DFT results

formula & symmetry & system & expt. & method & result \\
\hline
Mo$_2$SSe$_3$ & - & 2D slab, uniaxial strain ε$_{xx}$ = +1%, x ∥ shortest lattice vector & - & PBE & a-axis lattice constant 3.316 Å; b 5.669 Å; average nearest-neighbor distance 2.476 Å; thickness d from the bottommost to the topmost atom 3.383 Å; shortest center-to-vertex distance in the S coordination polyhedron 2.408 Å; maximum first-shell bond length around sulfur 2.424 Å \\
Hf$_3$Nb$_3$Al$_2$C$_4$ (hafnium niobium aluminum carbide) & P3m1, #156 & under an applied pressure of 2 GPa & - & r2SCAN & a-axis lattice constant 3.205 Å; c lattice constant 19.06 Å; mass density 8.972 g cm⁻³; average nearest-neighbor distance 2.325 Å; shortest center-to-vertex distance in the Al coordination polyhedron 2.851 Å; maximum first-shell bond length around aluminum 3.205 Å \\
Nb$_2$O$_5$ (niobium oxide) & Cmmm, #65 & uniaxial strain ε = +2% along [001] & unstrained Nb2O5 (phase not stated): density = 4.47 g/cm³ & PBEsol & a-axis lattice constant 3.819 Å; b 13.03 Å; c lattice constant 3.931 Å; mass density 4.513 g cm⁻³; average nearest-neighbor distance 1.939 Å; shortest center-to-vertex distance in the Nb coordination polyhedron 1.896 Å \\
CdZn$_2$O$_3$ (cadmium zinc oxide) & Cmc2$_1$, #36 & -2% isotropic strain within the (001) plane & - & PBE & a-axis lattice constant 3.312 Å; b 17.47 Å; c lattice constant 5.605 Å; mass density 5.962 g cm⁻³; average nearest-neighbor distance 2.023 Å; shortest center-to-vertex distance in the O coordination polyhedron 1.976 Å \\
intermetallic Mn$_8$Fe$_7$Ni & Pm-3m, #221 & - & - & PBE & a-axis lattice constant 5.649 Å \\
Sn$_3$Si$_2$Ge$_5$ & R3m, #160 & uniaxial strain ε = -0.8% along [0001] & - & PBE & a-axis lattice constant 4.225 Å; c lattice constant 51.52 Å; mass density 4.849 g cm⁻³; average nearest-neighbor distance 2.537 Å; shortest center-to-vertex distance in the Si coordination polyhedron 2.428 Å; maximum first-shell bond length around silicon 2.624 Å \\
bronze-phase TiO$_2$ & - & - & a = 12.179, b = 3.741, c = 6.525 Å (powder, diffraction, on the paper's own axes), density = 3.73 g/cm³ (TiO2(B), monoclinic) & PBE & a-axis lattice constant 12.29 Å; b 3.760 Å; c lattice constant 6.626 Å; mass density 3.624 g cm⁻³; average nearest-neighbor distance 1.864 Å; conventional unit cell angle β 107.0 ° \\
PbCdS$_2$ (lead cadmium sulfide) & P3m1, #156 & under an applied pressure of 2 GPa & - & PBE & a-axis lattice constant 4.180 Å; c lattice constant 7.739 Å; mass density 5.440 g cm⁻³; average nearest-neighbor distance 2.604 Å; shortest center-to-vertex distance in the Pb coordination polyhedron 2.760 Å; maximum first-shell bond length around lead 3.041 Å \\